DFT results

Formula  Symmetry  Case  Functional  Result  experiment
NaCl-type gallium telluride  -  -  r²SCAN+rVV10  B0 57 GPa  GaTe (C2/m): bulk modulus 36.1 GPa (high-pressure diffraction)
Ta15Zn32BiO72  P3  -  r²SCAN  enthalpy of formation -2.2 eV per atom  -
β1-potassium hexafluorouranate(IV)  -  (10-11) facet  r²SCAN+rVV10  surface energy γ 0.5 J/m^2  -
Fe2GeO4  Fd-3m  -  r²SCAN+U  surface V_O formation energy 2.93 eV  -